Within DD-RSH-CAM with spin-orbit coupling, Li4GeS4 in Pnma (on the r2SCAN structure) is found to have a calculated smallest direct band-gap energy Eg,dir of 4.78 eV. As measured, Li4GeS4 (Pnma) has a band gap of 4.13 eV (orthorhombic). orthorhombic Cs2Hg3S4 in Ibam was studied in LDA, where its volume per atom equals 27.2 Å³ per atom. In the lab, it shows a volume of 29.19 Å³/atom (293 K, diffraction). Within SCAN, orthorhombic Sr(OH)2 in Pnma is found to have a volume per atom of 11.4 Å³ per atom. Within HSE06+D3, α-AgGaO2 in R-3m is found to have a modulus of elasticity in shear (isotropic) of 47.2 GPa, an E_iso of 129 GPa, a polycrystalline Poisson's ratio ν of 0.371, an elastic constant C11 of 271 GPa, an elastic constant C12 of 94.6 GPa and an elastic constant C13 of 82.6 GPa. Within B3LYP, monoclinic CrF2 in P21/c is found to have a volume per atom of 13.7 Å³ per atom. Measurements on it find a volume of 12.96 Å³/atom (diffraction). gray As was studied in HSEsol (remark: it relaxed far from the starting structure), where its elastic constant C33 equals 5.1 GPa, its elastic constant C44 equals 1.7 GPa and its elastic constant C66 equals 50.9 GPa. In experiments on As (R-3m), the C33 is 58.7 GPa (trigonal, single crystal, 298 K), the C44 is 22.6 GPa (α-As) and the C66 is 50 GPa (single crystal, ultrasonic pulse echo). YBCO-124 (Ba2YCu4O8) was studied in HSEsol, where its formation energy from the elements equals -1.79 eV/atom. C14 HfMn2 in P63/mmc was studied in BLYP (remark: in its own antiferromagnetic order), where its net magnetization equals 0.00 μB per atom. Within RPBE, orthorhombic RbY(TeO3)2 in Pnma is found to have a formation energy from the elements of -1.76 eV/atom. Y3Ga5O12 garnet was studied in BEEF-vdW, where its longitudinal sound velocity equals 6.80 km/s, its vT equals 3.80 km/s and its Debye characteristic temperature equals 549 K. In experiments on it, the Debye temperature is 585 K (garnet, from elastic constants). Nb2CAs MAX phase in P63/mmc was studied in HSE06+D3, where its bulk modulus B0 equals 251 GPa. Experimentally, it has a bulk modulus of 224 GPa (MAX phase). Within OFR2, cubic CrN (remark: without LO-TO splitting) is found to have a highest-frequency Γ mode without LO–TO splitting of 551 1/cm. Measurements on CrN (Fm-3m) find a highest zone-centre phonon of 403 cm⁻¹ (film, 300 K, far-infrared ellipsometry). K3Nb2AsSe11 in Cc (on the r2SCAN+rVV10 structure) was studied in an optimally tuned hybrid with spin-orbit coupling, where its calculated smallest direct band-gap energy Eg,dir equals 2.22 eV. Nb in Im-3m was studied in PBEsol, where its a-axis length equals 3.271 Å. In the lab, it shows a = 3.3 Å (body-centred cubic, 300 K, X-ray diffraction). Within LAK, CsCl-type ScIr is found to have a net magnetization of 0.00 μB per atom. orthorhombic KY(TeO3)2 in Pnma was studied in revPBE+D3, where its formation energy from the elements equals -1.87 eV/atom. Within RPBE, Mn5Si3O12 in Ia-3d is found to have a volume per atom of 11.0 Å³ per atom. When it is measured, the volume is 10.40 Å³/atom (diffraction). Within PBEsol, CsMnBr3 in P63/mmc is found to have a Mn spin moment of 4.29 μB. As measured, CsMnBr3 (P63/mmc) has an ordered moment of 3.3 μB (for Mn, neutron diffraction). LuAu2 in I4/mmm was studied in RPBE, where its formation energy from the elements equals -0.84 eV/atom. Within HSE06, corrected for spin-orbit coupling, Zr2SnC MAX phase is found to have a formation energy from the elements of -0.91 eV/atom. Within BEEF-vdW, PbCl2-type ThS2 is found to have a volume per atom of 22.9 Å³ per atom. When ThS2 (Pnma) is measured, the volume is 22.29 Å³/atom (diffraction). rocksalt MgS in Fm-3m was studied in revPBE+D3, where its a-axis length equals 5.122 Å. Measurements on it find a = 5.2 Å (298 K, X-ray powder diffraction). Within QSGW, hexagonal In2BP3O12 in P63/m (geometry optimized with r2SCAN) is found to have a calculated E_gap of 9.04 eV. Within RPA, 1T-TiS2 (geometry from r2SCAN plus rVV10 nonlocal correlation) (remark: from hcp Ti) is found to have a formation energy from the elements of -1.41 eV/atom. In the lab, it shows a formation enthalpy of -97.3 kcal/mol (α, 298 K). strontiofluorite (SrF2) was studied in HSEsol, where its bulk modulus B0 equals 77 GPa. Experiment gives it a bulk modulus of 70 GPa (cubic, 293 K, polycrystal average from single-crystal data). Within PBEsol, orthorhombic Re2P in Pnma is found to have an a-axis length of 5.529 Å, a lattice constant b of 2.925 Å and a lattice constant c of 10.005 Å. In experiments on it, a = 5.54, b = 2.939, c = 10.04 Å (diffraction, on the paper's own axes). Within B3LYP, 1:2 ordered perovskite Ba3MgNb2O9 (remark: of the electrons alone, at long wavelengths) is found to have a refractive index n of 2.05 and a double refraction of 0.0312. Within r2SCAN+rVV10, C15 CaAl2 in Fd-3m is found to have a cohesion energy of 3.60 eV/atom. Within PBE+D3, α-Gd is found to have an a-axis length of 3.540 Å and a lattice constant c of 5.666 Å. Experimentally, Gd (P63/mmc) has a = 3.64 Å (hexagonal). Within RPBE, monoclinic WCl4 in C2/m is found to have a W spin moment of 0.00 μB. spinel Co3O4 was studied in vdW-DF2, where its modulus of elasticity in shear (isotropic) equals 81.2 GPa, its E_iso equals 212 GPa, its polycrystalline Poisson's ratio ν equals 0.304, its elastic constant C11 equals 266 GPa, its elastic constant C12 equals 136 GPa and its elastic constant C13 equals 136 GPa. As measured, Co3O4 (Fd-3m) has a shear modulus of 83.7 GPa (polycrystal, 295 K, resonant ultrasound spectroscopy), a Young's modulus of 219 GPa (polycrystal, 295 K, resonant ultrasound spectroscopy) and a Poisson's ratio of 0.308 (polycrystal, 295 K, resonant ultrasound spectroscopy). Ba2NiWO6 in Fm-3m was studied in revPBE, where its a-axis length equals 8.195 Å. When it is measured, a = 8.075 Å (polycrystal, powder X-ray diffraction).